First-principles data

[r2SCAN+rVV10] HBO2 (Cc): formation energy = -1.99 eV atom⁻¹; vs experiment: HBO2 (phase not stated): formation enthalpy -794.25 kJ/mol (298.15 K)
[PBE force theorem] Sr2CoIrO6 (C2/m), transition: Curie: Weiss constant θ from force-theorem J_ij = -424 K
[r2SCAN+U] Cr2Ni2O7 (C2/m, No. 12): net magnetic moment μ = 0.18 μ_B/atom
[r²SCAN] Zn4PrLi2 (I4/mmm, No. 139): formation energy = -0.29 eV atom⁻¹
[r²SCAN] CaGeSi3 (R3m): net magnetic moment μ = 0.00 μ_B/atom
[GGA-PBE] CrTlCl3 (I4/m, No. 87): mass density = 4.31 g/cm3, decomposition energy (negative if stable) = 11 meV/atom, crystal binding energy relative to isolated atoms = 3.12 eV atom⁻¹
[r2SCAN+U] CoCuF6 (P2_1/c, No. 14): mass density = 4.27 g/cm3
[GGA-PBE] YF5 (Cmmm, No. 65): mass density = 3.49 g/cm3, decomposition energy (negative if stable) = 37 meV/atom, crystal binding energy relative to isolated atoms = 4.37 eV atom⁻¹
[r²SCAN] Rh2CeGe2 (I4/mmm, No. 139): formation energy = -0.94 eV atom⁻¹
[r²SCAN] NbBeCsO4 (P6_3, No. 173): volume = 17.7 Å³/atom
[r²SCAN] Co4KSe4 (I4/mmm, No. 139): formation energy = -0.43 eV atom⁻¹
[r²SCAN] Al4Pt4Ce (I4/mmm, No. 139) (remark: the magnetic order is undecided): net magnetic moment μ = 0.13 μ_B/atom
[r2SCAN+rVV10] NiTlCl3 (P6_3/mmc, No. 194): bulk modulus B = 39 GPa
[PBEsol+DMFT at 600 K with U = 5.2 eV] VCsCl3 (P6_3/mmc, No. 194), u: 5.2, double counting: following, kelvin: 600: relative DMFT spectral weight of the magnetic ions at the poorer gap edge (taken as 0 for no gap or a gap set by a wide band) = 86 %
[r2SCAN+rVV10] Al2BaSi2 (I4/mmm, No. 139): volume = 22.7 Å³/atom; vs experiment: Al2BaSi2 (Pnma): volume 23.17 Å³/atom (90 K, diffraction)
[r²SCAN] GdLa3O4Cl4 (Pmm2, No. 25): formation energy = -3.47 eV atom⁻¹